crystal  symmetry  functional  cell volume per atom [Å³ per atom]  observed
orthorhombic Mg$_3$Ni$_2$In$_7$  Cmmm, #65  DFT (r2SCAN)  21.4  -
hexagonal LaNi$_2$Si  P6$_3$/mmc, #194  DFT (r2SCAN)  17.5  LaNi2Si (R-3m): volume = 17.63 Å³/atom (293 K, diffraction)
tetragonal Hf$_3$VRu$_2$  P4/mmm, #123  DFT (r2SCAN)  17.4  -
tetragonal TaCuSn$_2$  P4/nmm, #129  DFT (r2SCAN)  18.6  -
CrMoS4  P-6m2  r2SCAN+rVV10  17.7  -
orthorhombic Rb$_3$CoO$_2$  Pnma, #62  DFT (r2SCAN)  24.4  volume = 24.55 Å³/atom (diffraction)
Ni3InSnS2  R-3m  DFT (r2SCAN)  16.0  -
orthorhombic LiSrIn$_2$Cl$_5$  Cmc2$_1$, #36  r2SCAN+rVV10  27.3  -
monoclinic Ca$_4$RhAu  C2/c, #15  DFT (r2SCAN)  28.3  -
tetragonal YCu$_6$Si$_2$  P4/mmm, #123  DFT (r2SCAN)  13.8  -
trigonal FrSm(SeO$_4$)$_2$  P-3, #147  DFT (r2SCAN)  20.4  -
MgGa  C2/m  DFT (r2SCAN)  18.8  MgGa (I41/a): volume = 19.16 Å³/atom (diffraction)
rhombohedral PaHSeCl  R3m, #160  r2SCAN+rVV10  21.5  -
monoclinic Li$_7$SbAs$_4$  C2/c, #15  DFT (r2SCAN)  19.4  -
LaAu2ZnGa2  P-3m1  DFT (r2SCAN)  20.0  -
MgCoTeO6  P312  r2SCAN+U  10.6  -
tetragonal MgPt$_6$Sn  P4/mmm, #123  DFT (r2SCAN)  15.7  -
orthorhombic ZrNi$_6$Ga$_6$  Immm, #71  DFT (r2SCAN)  13.1  -
monoclinic RbBiCoCl$_6$  C2, #5  r2SCAN+U+rVV10  30.7  -
Ag4Zn2F9  C2/c  DFT (r2SCAN)  14.1  -
orthorhombic CaSc$_5$In$_6$  Immm, #71  DFT (r2SCAN)  23.1  -
monoclinic Na$_3$Pu$_2$ZrS$_6$  C2/m, #12  DFT (r2SCAN)  22.6  -
tetragonal Y$_2$MgNi$_4$Ge$_3$  P-4m2, #115  DFT (r2SCAN)  16.1  -
RhPTe  Pca21  DFT (r2SCAN)  18.7  -
trigonal KTaTeO$_6$  P-31c, #163  DFT (r2SCAN)  15.9  -
monoclinic Tl$_2$AgSbCl$_6$  P2$_1$/c, #14  r2SCAN+rVV10  27.6  -
rhombohedral Sc$_2$AlMoO$_6$  R3, #146  r2SCAN+U  10.9  -
Ba3Y3MgSe8  R-3m  r2SCAN+rVV10  29.9  -
orthorhombic K$_2$TiTeSe$_2$  Cmcm, #63  r2SCAN+rVV10  30.8  -
triclinic Ag$_5$AsSe$_4$  P1, #1  r2SCAN+rVV10  22.2  -
orthorhombic Sc$_3$MgO  Cmmm, #65  DFT (r2SCAN)  18.3  -
Y6Ge2Te3Se  C2/m  r2SCAN+rVV10  27.0  -